Calculated properties

| formula | symmetry | case | method | remark | result | experiment |
|---|---|---|---|---|---|---|
| Ga2InP3 | P3m1 | -1.5% biaxial strain in the (0001) plane | PBEsol | - | electron effective mass m* 0.09 m_e | - |
| Bi2Se3O10 | C2/c | - | PBE | - | cell parameter a 16.17 Å; cell length b 7.882 Å; length of lattice vector c 8.114 Å; calculated density 5.636 g cm⁻³; average distance from each atom to its closest neighbor 1.787 Å; lattice parameter β (conventional cell) 111.8 degrees | b = 7.438 Å (single crystal, 173 K, single-crystal X-ray diffraction, on the paper's own axes) |
| ThCr2Si2-type BaPd<sub>2</sub>As<sub>2</sub> | - | - | PBE | - | calculated density 7.580 g cm⁻³; average distance from each atom to its closest neighbor 2.772 Å; cell parameter a 4.528 Å; length of lattice vector c 10.68 Å; average nearest-neighbor distance at the 4-coordinate Pd site 2.590 Å | a = 4.489, c = 10.322 Å (ThCr2Si2-type tetragonal, single crystal, 300 K, powder X-ray diffraction) |
| tetragonal Mg<sub>4</sub>PbP<sub>2</sub>Bi<sub>2</sub> | P4/mmm | - | PBEsol | - | E<sub>f</sub> -0.16 eV per atom | - |
| tetragonal TaVO<sub>5</sub> | I4mm | 12 GPa | rev-vdW-DF2 | - | volume per atom 15.6 Å^3/atom | TaVO5 (Pnma) at ambient pressure: volume 16.19 Å³/atom (diffraction) |
| monoclinic SnGe<sub>2</sub>Si<sub>3</sub>N<sub>8</sub> | Pm | - | PET-OMat-S (machine-learned potential) | - | lowest zone-center optical phonon frequency (negative if imaginary) 90.31 cm⁻¹ | - |
| rhombohedral GaAl<sub>3</sub>O<sub>6</sub> | R-3 | under biaxial strain of +1% in the (0001) plane | LDA | - | strain energy per atom 3.121 meV atom⁻¹; half-trace of the in-plane stress tensor (compression negative) 5.330 GPa | - |
| NiBr<sub>2</sub> | - | sheet | PBEsol | - | highest spin magnetic moment among all atomic sites 1.384 μB | - |
| CdSnO3 | C2/m | - | PBEsol | - | theoretical band gap 0.43 eV | CdSnO3 (Pnma): band gap 3.0 eV (powder) |
| monoclinic Ni<sub>4</sub>GeSi<sub>3</sub> | Pm | - | r2SCAN | doubtful: it includes the strain energy of another functional's geometry | E<sub>f</sub> -0.42 eV per atom | - |
| cubic Cs<sub>2</sub>AgLaCl<sub>6</sub> | Fm-3m | - | PET-MAD-S 1.6 (machine-learned potential) | - | shear modulus (VRH average) 8.81 GPa; Young's modulus (Voigt–Reuss–Hill average) 23.56 GPa; elastic modulus C<sub>11</sub> 40.12 GPa; elastic modulus C<sub>12</sub> 16.13 GPa; elastic modulus C<sub>44</sub> 7.15 GPa; isotropic Poisson ratio (VRH) 0.337 | - |
| Ga2AlN2As | P3m1 | +3.6% uniaxial strain along [11-20], other dimensions held | PBEsol | - | electronic density of states near the Fermi level (within about 0.2 eV) 0.151 states/eV per atom; strain energy per atom 8.081 meV atom⁻¹; uniaxial stress (tension positive) 5.258 GPa | - |
| CsFeS2 | Immm | - | PBEsol | - | highest spin magnetic moment among all atomic sites 2.722 μB | - |
| tetragonal Sr<sub>2</sub>TiRuO<sub>6</sub> | I4/m | under uniaxial strain of +1.5% in the [001] direction | SevenNet-0 (machine-learned potential) | - | strain energy per atom 1.479 meV atom⁻¹; uniaxial stress (tension positive) 2.535 GPa | - |
| orthorhombic Na<sub>2</sub>CoGeO<sub>4</sub> | Pmn2<sub>1</sub> | under biaxial strain of -2% in the (100) plane | SevenNet-l3i5 (machine-learned potential) | - | strain energy per atom 4.442 meV atom⁻¹; half-trace of the in-plane stress tensor (compression negative) -2.593 GPa | - |
| cubic BiPb<sub>2</sub>TaO<sub>6</sub> | Fm-3m | - | revPBE | - | electron effective mass m* 0.35 m_e | - |
| Ru2AsS | Pmm2 | - | revPBE | - | electronic density of states near the Fermi level (within about 0.2 eV) 0.509 states/eV per atom; average band velocity magnitude at E<sub>F</sub> 3.594 10⁵ m/s | - |
| monoclinic Li<sub>2</sub>GaAlO<sub>4</sub> | C2/m | under biaxial strain of +3% in the (001) plane | HSE06@PBE | - | theoretical minimum direct energy gap 6.114 eV | - |
| trigonal Hf<sub>4</sub>Sn<sub>2</sub>CN | P-3m1 | - | PET-OMat-S (machine-learned potential) | - | elastic modulus C<sub>44</sub> 94.85 GPa | - |
| tetragonal MnFe<sub>2</sub>Pt<sub>4</sub>Ni<sub>5</sub> | P4mm | under uniaxial strain of +1.5% in the [001] direction | PBEsol | - | volume per atom 12.5 Å^3/atom | - |
| rhombohedral KBiO<sub>2</sub> | R-3m | - | PBE | - | lowest zone-center optical phonon frequency (negative if imaginary) -66.53 cm⁻¹ | - |
| trigonal Cd<sub>2</sub>SeTe | P3m1 | under biaxial strain of -0.5% in the (11-20) plane | LDA | - | cell parameter a 4.387 Å; length of lattice vector c 7.170 Å; calculated density 5.962 g cm⁻³; average distance from each atom to its closest neighbor 2.649 Å; d<sub>min</sub>(Te–first shell) 2.741 Å; longest Te bond length in the first coordination shell 2.779 Å | - |
| tetragonal CsRbPb<sub>2</sub>Cl<sub>6</sub> | P4/mmm | - | PET-MAD-S 1.6 (machine-learned potential) | without LO-TO splitting | highest-frequency Γ mode without LO–TO splitting 253 cm⁻¹ | - |
| monoclinic LaScO<sub>3</sub> | C2/m | - | WC | - | theoretical band gap 3.68 eV | LaScO3 (Pnma): band gap 6.0 eV (onset of optical conductivity) |